Calculated properties

crystal; symmetry; case; method; remark; result; experiment
tetragonal Zn₂GaAsN₄; I-42m, no. 121; -; HSE; -; calculated energy band gap 2.62 eV; -
LaGaO3; P21/m; -; r²SCAN; -; formation energy per atom -2.66 eV/atom; -
monoclinic CaY₂HfSe₆; C2/m, no. 12; -; r²SCAN; -; total magnetic moment per atom 0.00 μB/atom; -
ZnCo2MnO4; Amm2; -; r2SCAN+U; -; density ρ 4.88 g/cm³; -
monoclinic Cu₂IrO₅; C2/c, no. 15; -; r²SCAN; -; "largest site-resolved magnetic moment 0.75 μ_B; saturation magnetization 0.00 T; spin polarization ratio at the Fermi energy (absolute value) 0.00 %; ferromagnetic stabilization energy relative to the lowest competing magnetic order -57 meV per magnetic atom"; -
tetragonal AcAgOSe; P4/nmm, no. 129; -; r²SCAN; -; formation energy per atom -2.22 eV/atom; -
cubic silicon arsenide; Fd-3m, no. 227; start: HSE06; GW (G0W0 from HSE06); -; calculated energy band gap 2.96 eV; SiAs (C2/m): band gap = 1.45 eV (powder, diffuse reflectance)
cubic Os₂HfSi; Fm-3m, no. 225; -; r2SCAN+rVV10; -; total magnetic moment per atom 0.00 μB/atom; -
orthorhombic LiGaAl₂As₂Se₂; Pmc2₁, no. 26; -; a photovoltaic cell's simulation (drift-diffusion, with HSE06's gap and AMSET on r2SCAN's bands); -; "optical-to-electrical conversion efficiency under 520 nm laser irradiation 54.3 %; fill factor (FF) under a 520 nm laser 79 %; short-circuit responsivity under a 520 nm laser 395 mA/W; open-circuit voltage under 520 nm laser illumination 1.73 V"; -
trigonal BaY₂WTe₆; P-3m1, no. 164; -; r²SCAN; the magnetic order is undecided; total magnetic moment per atom 0.19 μB/atom; -
tetragonal LaYNiS₅; P4/nmm, no. 129; -; r2SCAN+rVV10; -; formation energy per atom -1.55 eV/atom; -
MoB2O6; Pmn21; -; HSE; -; calculated minimum direct band gap 4.37 eV; -